Simulation summary

[rev-vdW-DF2] rhombohedral AlSb (aluminium antimonide) (R3̄m), two-dimensional crystal, layer number N = 1: WF = 4.41 eV; vs experiment: AlSb (zincblende, F-43m): work function 4.86 eV
[PET-MAD-S 1.6 (machine-learned potential)] Ti2HfVGe4Si4 (C222): formation energy from the elements = -0.38 eV atom⁻¹
[LDA] Heusler Ru₂FeSn: density of states within about 0.2 eV of the Fermi energy = 0.845 states/eV per atom, ⟨v_F⟩ = 2.959 10⁵ m/s, spin polarisation in the vicinity of the Fermi level = 38.27 %, largest local magnetic moment (spin contribution) = 2.964 μB; vs experiment: ordered moment 3.16 μB (for Fe, 15 K, neutron powder diffraction)
[TASK] BaSrZrPbO6 (F-43m) (remark: doubtful): m_h* (harmonic average over directions) = 1.179 m_0
[MACE-MPA-0 (machine-learned potential)] hexagonal PdSe (palladium monoselenide) (P6₃/mmc): average volume per atom = 19.1 Å³/atom; vs experiment: PdSe (P42/mbc): volume 19.50 Å³/atom (153 K, diffraction)
[PBE] Ag (metallic silver), (001) thin film, approximately 8 Å thick, with Pd on the outermost Ag sites: WF = 5.05 eV
[PBEsol] Ca12BiP2Sb3O3 (Fmm2): formation energy from the elements = -1.68 eV atom⁻¹
[PBEsol+D3(BJ)] In5GaSb5As (Cm) (remark: doubtful: it includes the strain energy of another functional's geometry): formation energy from the elements = 0.00 eV atom⁻¹
[HSE06@PBE] hexagonal BN (boron nitride) (P6̄m2), two-dimensional crystal, layer number N = 1: calculated minimum vertical band gap = 6.122 eV; vs experiment: BN (hexagonal (layered), P63/mmc): smallest direct gap 6.42 eV (film, 300 K, photocurrent excitation spectroscopy)
[PBEsol] monoclinic LaAsO₃(001) slab (P2₁/m), 6.1 Å thick: electron affinity = 2.00 eV
[MACE-MPA-0 (machine-learned potential)] In2Al8P5SbAs4 (Cm): longitudinal acoustic velocity (polycrystalline average) = 5.888 km/s, polycrystalline transverse sound velocity = 3.103 km/s, θ_D from elastic constants = 360.6 K
[LDA+SOC] dhcp palladium(0001) slab, 4.5 Å thick: density of states within about 0.2 eV of the Fermi energy = 2.269 states/eV per atom
[PBE] chalcopyrite zinc germanium diphosphide(110) slab, 5.8 Å thick: γ_surf = 0.76 J/m^2
[PBEsol] InAl2GaO6 (R3) (remark: doubtful): m_h* (harmonic average over directions) = 2.012 m_0
[HSE06] monoclinic K₅SnAs₃ (P2₁/c): calculated largest eigenvalue gap in the neighborhood of the Fermi level = 1.259 eV, calculated energy of the lowest unoccupied state relative to the highest occupied state = 1.259 eV
[revPBE] Pd2GaSb (Pmn21), (100) surface, 5.6 Å film: WF = 4.25 eV
[PBEsol] YCl, sheet: unit cell dimension a = 3.661 angstrom, height difference Δz between the highest and lowest atoms = 6.316 angstrom
[PBE] polar orthorhombic zirconium(IV) oxide (remark: doubtful: it includes the strain energy of another functional's geometry): formation energy from the elements = -3.43 eV atom⁻¹; vs experiment: ZrO2 (phase not stated): formation enthalpy -258.2 kcal/mol, or -3.732 eV/atom (298 K)
[r²SCAN+D3(BJ)] trigonal Ag₃Zn₇ (P3m1): density of states within about 0.4 eV of the Fermi energy = 0.232 states/eV per atom
[r2SCAN] monoclinic Sb₄Sn₃Ge₅ (P2): calculated E_g = 0.00 eV
[MACE-MPA-0 (machine-learned potential)] trigonal HfTa₂C₃ (P3̄m1), neutral Ta-on-Hf antisite (Ta_Hf), 24-atom cell, μ_i = μ_i(pure element): formation energy E_f = 0.94 eV
[PBE] TlBiTe₂ (thallium bismuth ditelluride), (112̄0) thin film, approximately 11 Å thick, with Sb on the outermost Bi sites: ionization energy = 4.27 eV
[r2SCAN] AlN (F-43m), Cd substituting for Al, 1 in 27: calculated largest eigenvalue gap in the neighborhood of the Fermi level = 3.268 eV, calculated energy of the lowest unoccupied state relative to the highest occupied state = 0.000 eV; vs experiment: undoped AlN (zincblende, F-43m): band gap 5.4 eV (298 K)
[PBE] orthorhombic CoNiB₂(010) slab (Pmc2₁), 3.9 Å thick: γ_surf = 2.39 J/m^2